DFT results

Crystal	Space group	System	Theory	Result	experiment
AgScGeO4	I-4	-	SCAN	calculated smallest direct gap 2.571 eV	-
Al5In2As5Sb2	No. 160	-	DFT (r2SCAN)	calculated smallest direct gap 0.889 eV	-
MgBe5S2Te4	P3m1	-3% uniaxial strain along [0001]	hybrid DFT (HSE06)	calculated smallest direct gap 1.997 eV; strain-induced change in total energy 8.190 meV per atom; uniaxial stress (+ tensile, − compressive) -4.134 GPa	-
GaAu2BS4	No. 82	-	HISS	calculated smallest direct gap 2.227 eV	-
chalcopyrite AGS	No. 122	-	DFT (r2SCAN)	calculated smallest direct gap 1.568 eV	band gap 2.75 eV (298 K)
AlIn3N4	No. 215	ε_biax = -1% in the (001) plane	PBE0	calculated smallest direct gap 2.222 eV	-
Mg6CdS7	No. 160	-	r2SCAN+rVV10	calculated smallest direct gap 2.877 eV	-
TiRuTe	F-43m	-	hybrid DFT (HSE06)	calculated smallest direct gap 2.132 eV	-
ZnMgGe2As4	No. 82	-	GW (G0W0@r2SCAN)	calculated smallest direct gap 1.270 eV	-
Ca5SrS6	No. 12	-	DFT (PBEsol)	calculated smallest direct gap 2.811 eV	-
AlIn3As4	No. 156	ε_biax = +0.75% in the (0001) plane	DD-RSH-CAM	calculated smallest direct gap 0.815 eV	-
β-cristobalite SiO2	I-42d	-0.8% biaxial strain in the (001) plane	r2SCANh	calculated smallest direct gap 7.490 eV; strain-induced change in total energy 0.577 meV per atom; avg. in-plane stress (+ = tension) -0.344 GPa	unstrained SiO2 (P42/mnm): optical gap 8.75 eV (single crystal, 290 K, optical absorption threshold)
CuAgGa2Br8	C2	-	BLYP	calculated smallest direct gap 1.820 eV	-
Cd4CsP3	No. 123	-	DFT (r2SCAN)	calculated smallest direct gap 0.772 eV	-
Al2InLi3Te6	No. 82	-	hybrid DFT (HSE06)	calculated smallest direct gap 2.747 eV	-
zirconium(IV) sulfide (ZrS2)	No. 166	-	hybrid DFT (HSE06)	calculated smallest direct gap 2.381 eV	-
AlTlCaS4	No. 63	-	DFT (PBEsol)	calculated smallest direct gap 0.644 eV	-
magnesium boron nitride (Mg3BN3)	No. 123	(001) plane strained biaxially by -3%, remaining dimensions unchanged	hybrid DFT (HSE06)	calculated smallest direct gap 1.715 eV	-
RbCsTe	No. 216	-	MS2	calculated smallest direct gap 2.603 eV	-
Pb3CdSTe3	R3m	-	r2SCAN0	calculated smallest direct gap 1.912 eV	-
Sn4RuP4	No. 1	-	rev-vdW-DF2	calculated smallest direct gap 0.625 eV	-
Al2InN3	No. 164	under an applied pressure of 3 GPa	TM	calculated smallest direct gap 3.081 eV	-
AlNaCs2F6	No. 225	-	evGW@r2SCAN	calculated smallest direct gap 12.20 eV	-
CaSrNBr	No. 186	-	DD-PBE0	calculated smallest direct gap 3.846 eV	-